First-principles data

In2Pb (Fm-3m, no. 225) was studied in r2SCAN+D3(BJ) (remark: doubtful), where its density of states within about 0.2 eV of the Fermi level equals 0.263 states/eV per atom.
Li2MoNa2O4 (C2/m, no. 12) was studied in HISS, where its largest spin moment on one atom equals 1.297 μB.
Within MACE-MPA-0 (machine-learned potential), AlGeLaN2O2 (P3m1, no. 156) is found to have a lowest optical phonon at the zone centre (negative if imaginary) of -128.7 cm⁻¹.
GaMnNiPt (F-43m, no. 216) (under 8 GPa) was studied in DFT-PBEsol, where its lattice constant a equals 5.875 Å, its density equals 12.39 g/cm³, its mean distance to the nearest neighbour equals 2.544 Å, its shortest distance from Ni to its first shell of neighbours equals 2.544 Å, its longest distance from Ni to its first shell of neighbours equals 2.544 Å and its change in volume equals -3.773 %.
Nb2S6Se4Sn3 (P3m1, no. 156) was studied in DFT-HSE06 (remark: doubtful: it includes the strain energy of another functional's geometry), where its energy of formation equals -0.59 eV/atom.
AsBiCa2OSr2 (I4mm, no. 107) ((110) in-plane biaxial strain of +1.5%) was studied in DFT-r2SCAN (remark: doubtful), where its hole mass (harmonic mean over directions) equals 0.317 m_e.
Within DFT (LDA), SSe3VW (P3m1, no. 156) is found to have a density of states within about 0.2 eV of the Fermi level of 0.545 states/eV per atom.
Within GFN1-xTB (tight binding), Nb3S7TeW (Pm, no. 6) (under 4.5 GPa) is found to have a volume of 15.7 Å³/atom.
Mo4Ti5 (P-3m1, no. 164) ((10-10) in-plane biaxial strain of +2.4%) was studied in LDA+SOC, where its density of states within about 0.2 eV of the Fermi level equals 1.266 states/eV per atom.
Within DFT-PBEsol, GeO5SnZn (C2/c, no. 15) is found to have an energy of formation of -1.63 eV/atom.
Within HISS, S3Sr2 (P-1, no. 2) is found to have a calculated band gap of 2.96 eV.
Fe5Hf (F-43m, no. 216) ((001) in-plane biaxial strain of +2%) was studied in DFT-HSE06, where its density of states within about 0.2 eV of the Fermi level equals 0.191 states/eV per atom, its spin polarisation near the Fermi level equals 44.46 % and its largest spin moment on one atom equals 3.163 μB.
HfS4Se2Ti2 (Cm, no. 8) (keeping the Ti2PtS4Se2 lattice) was studied in r2SCAN+D3(BJ), where its density of states within about 0.2 eV of the Fermi level equals 0.091 states/eV per atom.
AgI3 (R-3m) was studied in vdW-DF2, where its calculated band gap equals 0.00 eV.
Within DFT-r2SCAN, HfNbPbTi (P4mm, no. 99) is found to have an elastic Debye temperature of 270.0 K.
M-Nb2O5 (ε_[110] = -1%, uniaxial) was studied in r2SCAN+SOC, where its energy relative to the unstrained cell equals 1.299 meV/atom and its uniaxial stress, positive in tension equals -2.985 GPa.
Within DD-RSH-CAM, AgAu2CsSe2 (C2/m, no. 12) ((001) in-plane biaxial strain of +1.6%) is found to have a calculated smallest direct gap of 3.663 eV.
AsGa3Te3 (R3m, no. 160) was studied in DFT-PBEsol, where its lattice constant a equals 10.03 Å, its lattice constant c equals 6.304 Å, its density equals 6.053 g/cm³, its mean distance to the nearest neighbour equals 2.839 Å, its shortest distance from Ga to its first shell of neighbours equals 3.042 Å and its longest distance from Ga to its first shell of neighbours equals 3.316 Å.
Ge5Pt2SiSr2 (Amm2, no. 38) was studied in BLYP, where its density of states within about 0.2 eV of the Fermi level equals 0.326 states/eV per atom.
AuCuMg3Y2 (Amm2, no. 38) was studied in DFT-PBEsol, where its density of states within about 0.2 eV of the Fermi level equals 0.621 states/eV per atom.
AlAs2Ga3N2 (Pm, no. 6) was studied in DFT-r2SCAN, where its lattice constant a equals 5.988 Å, its lattice constant b equals 3.547 Å, its lattice constant c equals 6.196 Å, its density equals 5.224 g/cm³, its mean distance to the nearest neighbour equals 2.084 Å and its β of the conventional cell equals 90.08 °.
FeP2W (P63/mmc, no. 194) was studied in DFT-HSE06 (remark: doubtful: the average over energy may be far from the value at the Fermi level itself, and can even change the other way), where its density of states within about 0.4 eV of the Fermi level equals 0.305 states/eV per atom.
Within DFT-r2SCAN, Hf5SSe3 (Cm, no. 8) is found to have a mean distance from the Hf site to its first shell of neighbours of 2.843 Å.
γ′-Ni3Al (Pm-3m) (+0.8% uniaxial strain along [111]) was studied in DFT-HSE06, where its density of states within about 0.2 eV of the Fermi level equals 0.214 states/eV per atom, its spin polarisation near the Fermi level equals 18.79 % and its largest spin moment on one atom equals 0.559 μB. In the lab, unstrained Ni3Al (cubic Cu3Au type (L1_2), Pm-3m) shows an ordered moment of 0.075 μB (for Ni, magnetisation).
Within HSE06@PBE, As3CdCsO6 (R3, no. 146) is found to have a calculated band gap of 3.77 eV.
Hf6CoSe2 (P-62m) (+0.8% uniaxial strain along [1-100]) was studied in r2SCAN+rVV10, where its density of states within about 0.2 eV of the Fermi level equals 0.477 states/eV per atom, its energy relative to the unstrained cell equals 0.571 meV/atom and its uniaxial stress, positive in tension equals 1.357 GPa.
MgPb3S6Sn2 (P3m1, no. 156) ((0001) in-plane biaxial strain of -1.5%) was studied in DFT-PBEsol, where its energy relative to the unstrained cell equals 2.818 meV/atom and its mean in-plane stress, positive in tension equals -1.198 GPa.
Within DFT-r2SCAN, BiNb2Ni (P21/m, no. 11) is found to have an elastic Debye temperature of 232.9 K.
Within r2SCANh, Hf2TiS4Se2 (P3m1) is found to have a calculated band gap of 0.80 eV.
Within PET-OMAD-S (machine-learned potential), BaCa2NP (P4/mmm) (at 3 GPa) is found to have a volume of 22.8 Å³/atom.
WC-type BRu (under 6 GPa) was studied in DFT-HSE06, where its calculated band gap equals 0.00 eV.
Within SCC-DFTB+LJ (tight binding), C4H10 (P21/c) (at 1 GPa) (remark: doubtful) is found to have a hole mass (harmonic mean over directions) of 4.443 m_e.